First-principles data

- rhombohedral Mg₄Zn₄S₅Se₃ in #160, -1% biaxial strain in the (0001) plane: PBEsol directionally averaged hole effective mass (harmonic mean) 0.423 m0, energy relative to the unstrained structure 1.663 meV/atom, average in-plane normal stress (+ tensile, − compressive) -1.167 GPa
- clinopyroxene MgGeO3 in C2/c, at 4.5 GPa: rev-vdW-DF2 directionally averaged hole effective mass (harmonic mean) 2.012 m0
- ilmenite MgSnO₃, at 2.5 GPa: r2SCAN directionally averaged hole effective mass (harmonic mean) 1.819 m0
- orthorhombic Pb₂ZrSnO₆ in #25: PBE directionally averaged hole effective mass (harmonic mean) 0.609 m0
- rhombohedral Sc₅In₂N₇ in #166: LDA directionally averaged hole effective mass (harmonic mean) 0.397 m0
- trigonal YGaInN₃ in #156, on the lattice of YScInN3: PBEsol directionally averaged hole effective mass (harmonic mean) 0.652 m0
- monoclinic ordered GeS₀.₅Se₀.₅ in #11, +4.5% shear strain between [100] and [010]: GLLB-SC directionally averaged hole effective mass (harmonic mean) 0.548 m0
- cubic CaHfO₃ in #221, on the lattice of CaTiO3: PBEsol directionally averaged hole effective mass (harmonic mean) 0.527 m0
- tetragonal KCuTiN₂ in #115: PBE directionally averaged hole effective mass (harmonic mean) 1.467 m0
- orthorhombic CuAlO₂ in #33, +2% biaxial strain in the (010) plane: WC (remark: doubtful) directionally averaged hole effective mass (harmonic mean) 8.890 m0 [lab value: unstrained CuAlO2 (delafossite 3R, R-3m): hole mass = 0.6 m_e (single crystal, in the basal plane, 300 K, ARPES)]
- monoclinic SnPO₃ in #14: PBE directionally averaged hole effective mass (harmonic mean) 1.237 m0
- trigonal CdHgZn₆S₈ in #156: PBEsol directionally averaged hole effective mass (harmonic mean) 0.449 m0
- rock-salt CsF in #225: r2SCAN+rVV10 directionally averaged hole effective mass (harmonic mean) 1.839 m0
- monoclinic Sc₅AlIn₂N₈ in #3, -0.75% biaxial strain in the (001) plane: PBE directionally averaged hole effective mass (harmonic mean) 0.521 m0
- W4S3Se5 in P3m1, -1% biaxial strain in the (0001) plane: GFN1-xTB (tight binding) directionally averaged hole effective mass (harmonic mean) 0.855 m0, energy relative to the unstrained structure 2.464 meV/atom, average in-plane normal stress (+ tensile, − compressive) -2.232 GPa
- monoclinic ordered GeS₀.₂₅Se₀.₇₅ in #6: rev-vdW-DF2 (remark: doubtful) directionally averaged hole effective mass (harmonic mean) 0.472 m0
- Bi5SbTe9, sheet, -1% biaxial strain in its plane: PBEsol (remark: doubtful) directionally averaged hole effective mass (harmonic mean) 1.152 m0
- orthorhombic Ga₃PAs₂ in #44: PBE directionally averaged hole effective mass (harmonic mean) 0.091 m0
- monoclinic ordered In₀.₅Al₀.₅N in #8: r2SCAN directionally averaged hole effective mass (harmonic mean) 1.392 m0
- tetragonal ZrSi₄C₅ in #82: GFN1-xTB (tight binding) (remark: doubtful) directionally averaged hole effective mass (harmonic mean) 4.513 m0
- hexagonal MoWS₂Se₂ in #187: LDA directionally averaged hole effective mass (harmonic mean) 0.763 m0
- rhombohedral PbCdSe₂ in #166, +1.5% biaxial strain in the (0001) plane: r2SCAN directionally averaged hole effective mass (harmonic mean) 0.374 m0, energy relative to the unstrained structure 3.211 meV/atom, average in-plane normal stress (+ tensile, − compressive) 1.298 GPa
- orthorhombic LiC in #71, -2.25% biaxial strain in the (100) plane: GLLB-SC directionally averaged hole effective mass (harmonic mean) 2.613 m0
- hexagonal AuCl in #186: r2SCAN directionally averaged hole effective mass (harmonic mean) 1.210 m0